CsCrP$_2$Te$_7$ in C2; DFT (PBE); distance from chromium to the closest atom in its first coordination shell: 2.673 Å; maximum first-shell Cr–neighbour separation r$_{max}$: 2.755 Å
Ba$_3$PBi in P6$_3$/mmc; DFT (PBE); theoretical density: 5.073 g/cm^3; mean nearest-neighbour distance: 3.247 Å; unit cell dimension a: 8.164 Å; c lattice constant: 7.393 Å; ⟨d$_{NN}$⟩ (P site, 6-fold coordination): 3.039 Å
Mg$_2$H$_2$O$_3$, 2D sheet, +3% biaxial strain in its plane; DFT-LDA; energy difference ΔE with respect to the unstrained lattice: 11.88 meV atom⁻¹; average in-plane stress (tensile positive): 5.237 N/m
ZrNbGeSi in R3m; PET-OMat-S (machine-learned potential); mean atomic volume: 18.8 Å3/atom
TiIrPd$_2$Si$_4$ in Pm; DFT (PBE); electronic density of states near the Fermi level (within about 0.2 eV): 0.281 states/eV per atom
Mn$_3$Ni in Pm$\bar{3}$m; PW91 (remark: doubtful); electronic density of states near the Fermi level (within about 0.2 eV): 1.331 states/eV per atom; average electron speed at the Fermi level: 2.759 10⁵ m/s
gallium vanadate (GaVO$_4$) in Cmmm; DFT (PBE); bulk modulus: 176 GPa
InGa3Se4 in P3m1; PET-MAD-S 1.6+D3(BJ) (machine-learned potential); wavenumber of the lowest-lying optical phonon at the Brillouin zone centre (negative if imaginary): 18.71 1/cm
KCuO in P6$_3$/mmc; SevenNet-0 (machine-learned potential); single-crystal elastic constant C11: 75.28 GPa; single-crystal elastic constant C12: 79.33 GPa; single-crystal elastic constant C13: 22.10 GPa; single-crystal elastic constant C33: 72.10 GPa; single-crystal elastic constant C44: 12.29 GPa
Ag$_3$Cu$_3$Sn$_2$ in Pmm2, -1% biaxial strain in the (001) plane; DFT-LDA (remark: doubtful: the k-mesh, or the interpolation on it, may be too coarse); electronic density of states near the Fermi level (within about 0.2 eV): 0.264 states/eV per atom
Ge$_3$N$_2$P$_2$ in Pm, +2% biaxial strain in the (001) plane; SevenNet-0 (machine-learned potential); mean atomic volume: 17.0 Å3/atom
TaWIr$_3$Cu in R3m; DFT (r2SCAN); electronic density of states near the Fermi level (within about 0.2 eV): 0.808 states/eV per atom
Eu$_2$Cr$_2$MoSi$_4$ in P2$_1$/c; PBE+U; maximum atom-resolved spin moment: 6.680 μB
vanadyl phosphate (VPO$_5$) in P4/nmm; HSE03; calculated band gap: 2.74 eV
wurtzite AlN in P63mc; PW91 (remark: without LO-TO splitting); ω$_{max}$(Γ): 706 1/cm; vs experiment: AlN (F-43m): highest zone-centre phonon = 646 cm⁻¹ (film, infrared spectroscopic ellipsometry)
CoPd in P3m1, +2% biaxial strain in the (11-20) plane; SevenNet-0 (machine-learned potential); energy difference ΔE with respect to the unstrained lattice: 8.128 meV atom⁻¹; average in-plane stress (tensile positive): 4.787 GPa
Sn2SSe in R-3m, -3% biaxial strain in the (10-10) plane, other dimensions held; TPSS; energy difference ΔE with respect to the unstrained lattice: 19.61 meV atom⁻¹; average in-plane stress (tensile positive): -4.267 GPa
Nb$_4$AsP$_3$ in C2, +3% uniaxial strain along [010]; DFT (PBEsol) (remark: doubtful); electronic density of states near the Fermi level (within about 0.2 eV): 0.145 states/eV per atom
sodium metaborate (NaBO$_2$) in P2$_1$/c; DFT (r2SCAN); ΔE$_f$: -2.43 eV atom⁻¹; vs experiment: Na2B2O4 (R-3c): formation enthalpy = -1958.1 kJ/mol (298 K)
HfNb$_5$N$_6$ in P$\bar{3}$1m; DFT (PBEsol) (remark: doubtful: it includes the strain energy of another functional's geometry); ΔE$_f$: -1.45 eV atom⁻¹
AlGaN$_2$ in P$\bar{6}$m2; DFT-LDA; calculated band gap: 1.62 eV
HfZrTi$_2$N$_4$ in Cm, +3% uniaxial strain along [010], other dimensions held; DFT (PBEsol); electronic density of states near the Fermi level (within about 0.2 eV): 0.416 states/eV per atom; energy difference ΔE with respect to the unstrained lattice: 13.76 meV atom⁻¹; uniaxial tensile stress (negative in compression): 13.78 GPa
Sc$_4$InGaN$_6$ in C2/m; PET-OMat-S+D3(BJ) (machine-learned potential); wavenumber of the lowest-lying optical phonon at the Brillouin zone centre (negative if imaginary): 100.0 1/cm
Sn$_2$GeGa$_5$ in P3m1; optB88-vdW; electronic density of states near the Fermi level (within about 0.2 eV): 0.440 states/eV per atom